First-principles data

| formula | symmetry | lab value | functional | ΔEf [eV/atom] |
|---|---|---|---|---|
| Ba3Ca | Fm-3m | - | DFT-LDA | 0.02 |
| tetragonal CaFr2H4 | I4/mmm, #139 | - | r2SCAN+SOC | -0.41 |
| tetragonal P3Y2Zr | I4/mmm, #139 | - | GGA-PBEsol | -1.58 |
| tetragonal CuP2Y | I-4m2, #119 | - | r2SCAN+rVV10 | -0.95 |
| tetragonal Ga2MoTi3 | P4/mmm, #123 | - | PET-MAD-S 1.6 (machine-learned potential) | -0.41 |
| WO2 | P21/c | formation enthalpy = -589.6 kJ/mol (298 K, Kubaschewski thermochemical tables) | r2SCAN meta-GGA | -1.79 |
| hexagonal PtRhTi | P6_3/mmc, #194 | - | HSE06 hybrid DFT | -0.98 |
| tetragonal PdSi3Sr | I4mm, #107 | - | r2SCAN meta-GGA | -0.53 |